Calculated properties

Within r²SCAN, the Hg$_{27}$NS$_{26}$(110) surface (F-43m) is found to have a surface energy of 0.25 J/m2.

Within r²SCAN, K2NiF4-type Eu$_2$TiO$_4$ is found to have a net magnetic moment of 1.99 μB/atom.

Sr$_2$CuSi (R3m) was studied in r2SCAN+rVV10, where its net magnetic moment equals 0.00 μB/atom.

He at an interstitial site (He$_{\mathrm{i}}$) in La$_2$Co (C2/m) was studied in r2SCAN+rVV10, where its binding energy of one added He atom equals -0.91 eV, its volume that one added He atom takes up equals 16.1 Å³ and its change of the cell's net moment with one He atom added equals 0.00 μB.

magnesium antimonate (Pbcn) was studied in HSE, where its calculated band gap equals 2.51 eV. In the lab, MgSb2O6 (P42/mnm) shows an optical gap of 4.3 eV (powder, optical).

Within r²SCAN, Pt3CuZn4 (I4/mmm) is found to have a formation energy of -0.51 eV/atom.

Sr$_3$Sc$_2$O$_5$Br$_2$ (I4/mmm) was studied in TASK, where its calculated excess of the least direct gap over the band gap in TASK equals 0.21 eV.

Within r²SCAN, the fcc indium(111) surface is found to have a work function of 3.90 eV. When In (I4/mmm) is measured, the work function is 4.16 eV.

Within HSE, Al$_2$TeS$_5$ (P1) is found to have a calculated band gap of 2.56 eV.

Within r2SCAN+rVV10, spinel tin nitride (Fd-3m) is found to have an electrons' distance to the next band at their edge of 1.31 eV, a holes' least distance to the next band, among the states near their edge of 0.00 eV, a hole mass in the lightest direction of 2.30 mₑ, a hole mass in the heaviest direction of 2.30 mₑ, a distance from the holes' edge to the other spin's of 0.00 eV and a holes' distance to the next band at their edge of 0.00 eV.

Hf4In5Al (C2/m) (no spin) was studied in r2SCAN+rVV10, where its formation energy equals -0.24 eV/atom.

Within r2SCAN+rVV10, Tl2TeS4 (C2/m) is found to have a shear modulus of 12 GPa and a Young's modulus of 32 GPa.